Calculated properties

| formula | space group | system | functional | remark | result | measured |
|---|---|---|---|---|---|---|
| intermetallic LaAu₂ZnAl | I4̄m2 | - | r²SCAN | - | density of electronic states g(E) within roughly 0.2 eV on either side of the Fermi level 0.640 states/eV per atom; directionally averaged bare plasma frequency 5.247 eV; free-carrier plasma energy in the ab plane 5.688 eV; c-axis Drude plasma frequency 4.230 eV; (ρλ)_avg over directions 11.21 10⁻¹⁶ Ω m²; in-plane ρλ product 9.298 10⁻¹⁶ Ω m² | - |
| Zr2Si3 | Fdd2 | - | PBEsol | - | calculated E_gap 0.00 eV | - |
| CsTlPb2Cl6 | R3 | - | AM05 | - | volume per atom 34.9 Å^3/atom | - |
| AsPZn | I2₁2₁2₁ | - | MACE-MPA-0 (machine-learned potential) | without LO-TO splitting | highest-frequency Γ mode without LO–TO splitting 285 cm-1 | - |
| barium tungsten selenide (BaWSe₄) | I4₁/a | - | PBEsol | - | formation energy from the elements -0.76 eV atom⁻¹ | - |
| Na4BaP2 | R-3m | - | r²SCAN | without LO-TO splitting | highest-frequency Γ mode without LO–TO splitting 249 cm-1 | - |
| NbPt | P4/mmm | - | PBEsol | - | formation energy from the elements -0.68 eV atom⁻¹ | - |
| Al₂Ca₃GaLa₃Si₃ | C2 | - | HSE06 | - | volume per atom 26.6 Å^3/atom | - |
| As₂BeMgP₂Pb₂ | P1 | - | SevenNet-0 (machine-learned potential) | - | maximum phonon frequency at Γ (simulation cell) 476.2 cm-1 | - |
| Li3Tl | Fm-3m | - | HSE06 | - | volume per atom 18.4 Å^3/atom | volume 18.55 Å³/atom (diffraction) |
| MgSTe₃Zn₃ | R3m | - | PBEsol | - | calculated smallest direct gap 1.120 eV | - |
| calcium copper phosphide (CaCu₄P₂) | R3̄m | - | HSE06 | - | density of electronic states g(E) within roughly 0.2 eV on either side of the Fermi level 0.107 states/eV per atom; VRH shear modulus G 41.29 GPa; Hill-averaged Young's modulus 107.9 GPa; c11 189.5 GPa; c12 76.21 GPa; c13 43.30 GPa | - |
| intermetallic VMo₄ | R3̄m | - | PET-OMAD-S (machine-learned potential) | - | lowest zone-center optical phonon frequency (negative if imaginary) 204.0 cm-1 | - |
| tantalum tungsten oxide (Ta₂WO₈) | Cm | (001) plane strained biaxially by +2.25%, remaining dimensions unchanged | HSE06 | doubtful: the cell isn't fully relaxed | calculated smallest direct gap 3.385 eV; strain energy per atom 25.28 meV atom⁻¹; average in-plane normal stress (+ tensile, − compressive) 12.15 GPa | - |
| K2Au2SeS | Pmc21 | - | TASK | - | directionally averaged hole effective mass (harmonic mean) 2.132 m_e | - |
| cobalt nickel magnesium nitride (Co₂NiMgN) | P4/mmm | - | PBEsol | - | net magnetization 0.23 μ_B/atom | - |